AgTlSe in Pnma / r2SCAN / lowest optical phonon frequency at Γ (imaginary shown as negative): 22.43 cm-1
YRhCuZn in F-43m / optB88-vdW / electronic DOS in a window of about ±0.2 eV centered on the Fermi energy: 0.572 states/eV per atom / avg. Fermi velocity v_F: 5.639 10⁵ m/s
KBaSb in P4/nmm / AM05 / V/N: 47.9 Å³ per atom
Ga₄B₃Sb₇ in R3m / r2SCAN / V/N: 24.1 Å³ per atom
ZnCdO₂ in P4/mmm / PBEsol+U / V/N: 11.3 Å³ per atom
SrAs₂O₆ in P-31m / PBEsol / V/N: 12.6 Å³ per atom
K₂NaIrH₆ in Fm-3m, (110) in-plane biaxial strain of +1.6% / PET-MAD-S 1.6 (machine-learned potential) / V/N: 13.3 Å³ per atom
W₂MoPt in Pmmm / OFR2 / ΔE_f: 0.09 eV/atom
Li₂ZrP₂ in P-3m1 / OFR2 / V/N: 16.7 Å³ per atom
Zr₂TaNbGe₂ in Immm, ε_biax = +3% in the (001) plane, all other strains zero / HSE06 (remark: without LO-TO splitting) / top zone-centre optical mode: 244 cm-1
Hf2ZrC3 in I4/mmm / PBEsol / V/N: 12.4 Å³ per atom
BaGa₂Se₂Te₂ in Cccm / LDA / conduction-band effective mass: 0.29 m0
Al₂Cu in Pmmm / r2SCAN (remark: doubtful) / ħω_p (directional average): 8.738 eV / ρ_0λ averaged over transport directions: 8.277 10⁻¹⁶ Ω m²
W₅Cu in P4/mmm / MACE-MPA-0 (machine-learned potential) / ΔE_f: 0.21 eV/atom
Li₃TaSe₃S in Cm / PBEsol / low-frequency dielectric constant: 8.0
Sn₅SSe₄ in C2/m / PET-MAD-S 1.6 (machine-learned potential) / ΔE_f: -0.42 eV/atom
Cs3TlCl4 in I4/mmm / PET-OMat-S+D3(BJ) (machine-learned potential) / Hill shear modulus: 6.25 GPa / modulus of elasticity (Hill average): 16.45 GPa / second-order elastic constant C11: 34.73 GPa / second-order elastic constant C12: 4.49 GPa / second-order elastic constant C13: 5.22 GPa / second-order elastic constant C33: 34.86 GPa
Ga₂AlPTe₃ in Cm / SG4 / V/N: 26.8 Å³ per atom
CdZn₄S₄Te in R3m, keeping the MgZn₄S₄Te lattice / MACE-MPA-0 (machine-learned potential) / lowest optical phonon frequency at Γ (imaginary shown as negative): 28.63 cm-1
Ca₃Se₂Te in P-3m1 / SCAN / V/N: 28.2 Å³ per atom
Ca₂ThTe₃S in Amm2 / PBEsol / low-frequency dielectric constant: 13.3
InGa5P4As2 in P3m1 / GFN1-xTB (tight binding) / bulk modulus B: 66 GPa
barium metavanadate in C2/m / PBEsol / ΔE_f: -2.62 eV/atom; vs experimental value: BaV2O6 (C222): formation enthalpy -2282 kJ/mol (298 K)
TiHfZr₂ in P4/mmm / PET-OMat-S (machine-learned potential) / lowest optical phonon frequency at Γ (imaginary shown as negative): 88.77 cm-1
CuFeSb in P4/nmm / HSE06 / electronic DOS in a window of about ±0.2 eV centered on the Fermi energy: 0.220 states/eV per atom / spin polarisation in the vicinity of the Fermi level: 20.99 % / largest on-site spin moment: 3.028 μ_B; vs experimental value: ordered moment 1.5 μB (for Fe, neutron powder diffraction)
Ca₃Mg₃In₂ in P-62m / PBEsol / V/N: 28.5 Å³ per atom
CaSc2Rh3 in P4/mmm / HSE12s / calculated bandgap: 0.00 eV
HfSn2GeO8 in Cmm2 / PBEsol / hole conductivity effective mass (directional harmonic mean): 1.603 m0 / Hill shear modulus: 100.3 GPa / modulus of elasticity (Hill average): 259.1 GPa / VRH Poisson's ratio: 0.291 / longitudinal sound speed in the polycrystalline material: 6.795 km s⁻¹
ZrTaSeTe₃ in P3m1, ε_biax = +1% in the (0001) plane, all other strains zero / rVV10 / lowest optical phonon frequency at Γ (imaginary shown as negative): 22.69 cm-1
Mg₂Nb₂Zr in I4/mmm / vdW-DF3-opt1 / electronic DOS in a window of about ±0.2 eV centered on the Fermi energy: 0.898 states/eV per atom
NaLiSn₂Br₆ in R3, keeping the NaLiSn₂Cl₆ lattice / PET-MAD-S 1.6 (machine-learned potential) (remark: without LO-TO splitting) / top zone-centre optical mode: 252 cm-1
HgAl2Se2 in R-3m, on the lattice of HgGa2Se2 / HSE06 / calculated direct band gap: 2.365 eV